PBEsol run on zirconium silicide ZrSi (Cmmm, no. 65) finished: volume = 17.5 Å³ per atom; vs expt.: ZrSi (Cmcm): volume = 17.49 Å³/atom (diffraction)
GFN1-xTB (tight binding) run on WMoS2Se2 (Cm), +1.5% biaxial strain in the (100) plane (remark: doubtful: it relaxed to a cell whose proportions differ from the given one's by over 8%) finished: volume = 18.5 Å³ per atom
LDA run on ScZnInO4 (R3m) finished: volume = 12.3 Å³ per atom
SevenNet-0+D3(BJ) (machine-learned potential) run on gallium scandium oxide GaScO3 (C2/m, no. 12) finished: volume = 11.9 Å³ per atom
Stillinger-Weber (force field) run on Hg4Se3S (P-43m, no. 215) finished: volume = 27.4 Å³ per atom
PBEsol run on lithium lanthanum gold oxide LiLa4AuO8 (Cmmm, no. 65) finished: volume = 14.4 Å³ per atom; vs expt.: volume = 14.80 Å³/atom (diffraction)
r²SCAN run on HgGeO3 (R32, no. 155) finished: volume = 11.8 Å³ per atom
PET-OMat-S (machine-learned potential) run on Ce2Co2AlAs (P4mm) finished: volume = 19.7 Å³ per atom
SevenNet-0 (machine-learned potential) run on strontium hafnium nickel antimonide SrHfNi2Sb2 (R3m, no. 160) finished: volume = 23.0 Å³ per atom
PBEsol run on HfSi3C4 (P3m1, no. 156) finished: volume = 11.6 Å³ per atom
MACE-MPA-0 (machine-learned potential) run on titanium vanadium oxide TiVO4 (P-42_1m, no. 113), -1.5% (100) biaxial strain finished: volume = 10.4 Å³ per atom
PBEsol run on cubic PbTiO3 finished: volume = 12.1 Å³ per atom; vs expt.: PbTiO3 (P4mm): volume = 12.63 Å³/atom (diffraction)
PBE run on Ta2O5 (Pmmn), -1.5% uniaxial strain along [001] finished: volume = 14.0 Å³ per atom; vs expt.: unstrained Ta2O5 (Pmmm): volume = 12.73 Å³/atom (diffraction)
LDA run on indium gallium selenide InGaSe2 (R3m, no. 160), [11-20] axis strained uniaxially by +3.6% finished: volume = 26.1 Å³ per atom
PBE run on t-ZrO2 finished: volume = 11.6 Å³ per atom; vs expt.: volume = 11.16 Å³/atom (diffraction)
SevenNet-0 (machine-learned potential) run on Si5Ge3 (P-43m, no. 215), [110] axis strained uniaxially by -0.75% finished: volume = 21.4 Å³ per atom
PBE run on tantalum silicide TaSi2 (Fddd, no. 70) finished: volume = 14.8 Å³ per atom; vs expt.: TaSi2 (P6422): volume = 14.47 Å³/atom (diffraction)
PET-MAD-S 1.6 (machine-learned potential) run on tin antimonide Sn3Sb5 (P4mm, no. 99) finished: volume = 30.6 Å³ per atom
MACE-MPA-0+D3(BJ) (machine-learned potential) run on AlGaP2S8 (C2) finished: volume = 21.3 Å³ per atom
PBEsol run on tungsten molybdenum oxide W3MoO12 (I4mm, no. 107), -1% (001) biaxial strain finished: volume = 13.8 Å³ per atom
PBEsol+D3 run on cadmium tin zinc oxide CdSnZn2O4 (Imm2, no. 44), at p = 7.5 GPa finished: volume = 12.6 Å³ per atom
PBEsol+D3 run on potassium chloride KCl (P6_3/mmc, no. 194) finished: volume = 36.6 Å³ per atom; vs expt.: KCl (Fm-3m): volume = 31.15 Å³/atom (diffraction)
LDA run on Al3B3N5P (P3m1), at 2 GPa finished: volume = 9.2 Å³ per atom
PBE run on zirconium platinum silicide Zr3PtSi4 (Pm, no. 6) finished: volume = 17.5 Å³ per atom